Q: What does mBEEF give for LaPdGe2 in #63 (remark: doubtful: it includes the strain energy of another functional's geometry)?
A: The formation energy is -0.9 eV/atom.

Q: What does PET-OMat-S (machine-learned potential) give for InBr (indium(I) bromide) in #225?
A: The V/N is 38 Å3/atom.
In the lab, InBr (Cmcm) shows a volume of 32.67 Å³/atom (diffraction).

Task: estimate the LAK result for Ti2Pd2SiGe in #11 ((2+2) SL) (remark: doubtful: it includes the strain energy of another functional's geometry).
Answer: formation energy -0.7 eV/atom

Task: estimate the r²SCAN result for Cu2SiGeAs2Te2 in R3m (1 + 1 superlattice).
Answer: V/N 24 Å3/atom